Simulation summary

## Ti3C in No. 167
PBEsol results
volume: 14 Å³/atom

## Cd4Mg3Se2Te5 in No. 160
revPBE0 results
volume: 33 Å³/atom

## LiZnGe in No. 216
vdW-DF3-opt1 results
volume: 16 Å³/atom
measured: LiZnGe (P-6m2): volume 16.49 Å³/atom (diffraction)

## CsAlSe3 in No. 9, -0.8% (001) biaxial strain
r2SCAN results
remark: doubtful: two programs disagree under PBEsol
volume: 33 Å³/atom

## ZrWO4 in No. 7
PBEsol results
volume: 11 Å³/atom

## Ge2InSbSe5 in No. 160
r²SCAN+rVV10 results
volume: 25 Å³/atom

## ordered MgSe0.2Te0.8 in No. 119
PBEsol+D3 results
volume: 32 Å³/atom

## ordered Ga0.2In0.8As0.6Sb0.4 in No. 160
PBEsol results
volume: 30 Å³/atom

## TiVRu2 in P4/mmm
PET-OMAD-S (machine-learned potential) results
volume: 14 Å³/atom

## MgVI4 in No. 166
LDA results
volume: 30 Å³/atom

## CoAl4 in No. 166
HSE06 results
remark: doubtful: the run may have ended in a false, metastable or unconverged electronic or spin state
volume: 15 Å³/atom

## TiSi3C4 in No. 115
r2SCAN results
volume: 11 Å³/atom

## ordered Mg0.25Hg0.75O in No. 215
PBEsol results
volume: 16 Å³/atom

## Pt2Si in No. 71
PET-OMat-S (machine-learned potential) results
volume: 15 Å³/atom
measured: Pt2Si (I4/mmm): volume 15.49 Å³/atom (diffraction)

## A15 Nb3Sb, +2.4% (110) biaxial strain
r2SCAN results
volume: 19 Å³/atom
measured: unstrained Nb3Sb (Pm-3n): volume 18.24 Å³/atom (diffraction)

## Nb3Rh in No. 223
PBEsol results
volume: 17 Å³/atom
measured: volume 16.73 Å³/atom (diffraction)

## TaRhAgCu in F-43m
AM05 results
volume: 15 Å³/atom

## LiCo2P2 in No. 139
SevenNet-l3i5 (machine-learned potential) results
volume: 12 Å³/atom

## Ba3SnS4 in No. 25
HSE06 results
volume: 31 Å³/atom

## PtPd6Au in No. 225
GAM results
volume: 16 Å³/atom

## CsAuH2 in No. 166
r2SCAN results
remark: doubtful: it relaxed to a cell whose proportions differ from the given one's by over 8%
volume: 29 Å³/atom

## Be5Pd in No. 216
HSE06 results
volume: 9 Å³/atom

## La2Ni2SiP in No. 187
r2SCAN results
volume: 20 Å³/atom

## ordered In0.75Al0.25As0.5Sb0.5 in No. 35
PET-OMAD-S (machine-learned potential) results
volume: 30 Å³/atom